Calculations on CsCo24Ge26 (space group P6/mmm) with r2SCAN meta-GGA yield a formation energy of -0.06 eV per atom.
With r2SCAN meta-GGA, we obtain for orthorhombic La3CBi (112) (space group Pnma, no. 62) a surface energy of 0.71 J/m².
Calculations on a H interstitial defect in tetragonal AlSbO4 (space group I41md, no. 109) with the study of a defect in DD-RSH-CAM (with r2SCAN's lattice and size correction) yield a formation energy of interstitial H⁺ at the valence-band top, from H2 gas, by DD-RSH-CAM of -3.03 eV.
Calculations on tetragonal NdAuTe (space group P4/nmm, no. 129) with r2SCAN+rVV10 (remark: 4f moments left out) yield a magnetic moment of 0.00 μB per atom.
Calculations on tetragonal Mg4CdO5 (space group I4/m, no. 87) with HSE06 hybrid DFT yield a calculated least direct gap of 4.91 eV.
With HSE06 hybrid DFT, we obtain for cubic MoO3 (space group I23, no. 197) a formation energy of -1.87 eV per atom. Experiment gives MoO3 (orthorhombic, Pnma) a formation enthalpy of -745 kJ/mol (298 K).
Calculations on monoclinic Lu6Y6Ni2CuGa3Ge6 (space group P21/m, no. 11) with r2SCAN meta-GGA (remark: the magnetic order is undecided) yield a largest atomic moment of 0.16 μB, a magnetisation of 0.00 T, a size of the spin polarisation at Fermi level of 0.00 % and a lead of parallel spins over the best other order of -3 meV per magnetic atom.
Calculations on orthorhombic LiZnAlTeO6 (space group Pna21, no. 33) with r2SCAN meta-GGA yield a magnetic moment of 0.00 μB per atom.
With DFT (PBEsol), we obtain for orthorhombic LiGeB6 (space group Cmce, no. 64) a magnetic moment of 0.00 μB per atom.
Calculations on the (100) surface of Se4N4 (space group C2/c) with r2SCAN+rVV10 yield a surface energy of 0.20 J/m².
Calculations on monoclinic Ba3NiAs2Cl4 (space group P21/m, no. 11) with r2SCAN+rVV10 yield a volume of 32.5 Å³ per atom.
Calculations on interstitial Ag in Cd30SnSe16S16 (space group Cm) with r2SCAN+rVV10 yield a volume that one added Ag atom takes up of 32.2 Å³ and a change of the cell's net moment with one Ag atom added of 0.88 μB.
With r2SCAN+U, we obtain for rhombohedral Ni16Si7PoO32 (space group R3m, no. 160) a formation energy of -1.87 eV per atom.
Calculations on Cd3BeTe4 (space group I-42m) with HSE06 with spin-orbit coupling yield an excess of the least direct gap over the band gap by HSE06 with spin-orbit coupling of 0.00 eV and a narrowing of HSE06's band gap by spin-orbit coupling of 0.30 eV.
With r2SCAN meta-GGA, we obtain for orthorhombic B3AsO6 (space group P212121, no. 19) a density of 2.47 g/cm³ and a cohesive energy of 6.05 eV/atom.
Calculations on triclinic W18O53 (space group P-1, no. 2) with r2SCAN meta-GGA yield a volume of 14.1 Å³ per atom.
Calculations on triclinic Fe2RuAl2Si3 (10-2) (space group P-1, no. 2) with r2SCAN meta-GGA yield an ionization energy of 4.11 eV.
Calculations on monoclinic Cu4Al4TeS7 (space group Pm, no. 6) with SCAN yield a density of 3.86 g/cm³.
With a learned potential, on slabs that it relaxed and DFT didn't, we obtain for tetragonal Sc2O (space group P42/mnm, no. 136) (face: (0 0 1)) a mean surface energy of the equilibrium shape, from slabs that a learned potential relaxed and DFT didn't of 1.38 J/m², a share of the equilibrium shape on its main form of face, from slabs that a learned potential relaxed and DFT didn't of 50 %, a flatness of the equilibrium shape, from slabs that a learned potential relaxed and DFT didn't of 1.01, an elongation of the equilibrium shape, from slabs that a learned potential relaxed and DFT didn't of 1, a sphericity of the equilibrium shape, from slabs that a learned potential relaxed and DFT didn't of 0.95 and a share of the equilibrium shape on {001}, from slabs that a learned potential relaxed and DFT didn't of 2 %.
With HSE06 hybrid DFT, we obtain for orthorhombic PbS (space group Cmcm, no. 63) a calculated band gap of 1.61 eV. When PbS (Fm-3m) is measured, the band gap is 0.41 eV (powder, diffuse reflectance).
Calculations on rhombohedral NaTa7Sn2C6 (space group R3m, no. 160) with r2SCAN meta-GGA yield a formation energy of -0.56 eV per atom.
Calculations on hexagonal Nd3BeAlSe3S4 (space group P63mc, no. 186) with r2SCAN meta-GGA yield a volume of 23.2 Å³ per atom.
Calculations on beta-K2SO4-type Tl2SeO4 with HSE06 hybrid DFT yield a calculated band gap of 4.58 eV.
Calculations on orthorhombic BaSrGeSi3 (001) (space group Pnma, no. 62) with r2SCAN meta-GGA yield an ionization energy of 3.41 eV.
Calculations on CsKIn2F6 (space group Cm) with HSE06 hybrid DFT yield a calculated band gap of 3.98 eV.
Calculations on orthorhombic BaLa2O4 (space group Pnma, no. 62) with a calculation of effective masses (r2SCAN on HSE06's structure, without spin-orbit coupling) yield a density-of-states mass of the electrons of 0.92 mₑ, a density-of-states mass of the holes of 7.70 mₑ, a mean hole mass of 4.27 mₑ, an electrons' least distance to the next band, among the states near their edge of 0.25 eV, an electron mass in the lightest direction of 0.63 mₑ and an electron mass in the heaviest direction of 1.34 mₑ.
With r2SCAN+U, we obtain for orthorhombic FeVSi2O6 (space group Pna21, no. 33) a lead of parallel spins over the best other order of -68 meV per magnetic atom.
Calculations on monoclinic Sn(SO4)F2 (space group P21/c, no. 14) with r2SCAN meta-GGA yield a formation energy of -1.77 eV per atom.
Calculations on triclinic Rb3MnCr4Sb2O14 (space group P-1, no. 2) with r2SCAN meta-GGA (remark: with most of the surface rearranged) yield a mean surface energy of the equilibrium shape of 0.62 J/m², a share of the equilibrium shape on its main form of face of 46 %, a flatness of the equilibrium shape of 2.18, an elongation of the equilibrium shape of 1.06, a sphericity of the equilibrium shape of 0.81 and a formation energy of a 5 nm particle of -1.984 eV per atom.
Calculations on orthorhombic NbNiSi (space group Pnma, no. 62) with r2SCAN meta-GGA yield a formation energy of -0.76 eV per atom.
Calculations on CrB-type TaB (130) with DFT (PBEsol) yield a work function of 4.71 eV. In the lab, TaB (Cmcm) shows a work function of 2.9 eV.
Calculations on tetragonal LaSCl (100) (space group P4/nmm, no. 129) with r2SCAN meta-GGA yield a surface energy of 0.49 J/m².